{"compound": "Fe₄Co₈GaSi₃", "space_group": "#166", "method": "r²SCAN", "bulk modulus B [GPa]": 228}
{"compound": "BaV₄O₉", "space_group": "#85", "method": "r2SCAN+U", "bulk modulus B [GPa]": 51}
{"compound": "Li₃Ir", "space_group": "#62", "method": "r²SCAN", "bulk modulus B [GPa]": 55}
{"compound": "half-Heusler MgCuBi", "space_group": "#216", "method": "PBEsol", "bulk modulus B [GPa]": 65}
{"compound": "BaPo", "space_group": "Fm-3m", "method": "r2SCAN+rVV10", "bulk modulus B [GPa]": 29}
{"compound": "Cd₂P₂Se₆", "space_group": "#148", "method": "r2SCAN+rVV10", "bulk modulus B [GPa]": 28}
{"compound": "rock-salt SnSe", "method": "r2SCAN+rVV10", "bulk modulus B [GPa]": 56, "expt.": "SnSe (alpha-SnSe, GeS type, orthorhombic Pnma): bulk modulus 31.1 GPa (synchrotron powder XRD in DAC)"}
{"compound": "Nb₂O₂(Se₂O₅)(SeO₃)₂", "space_group": "#7", "method": "r²SCAN", "bulk modulus B [GPa]": 36}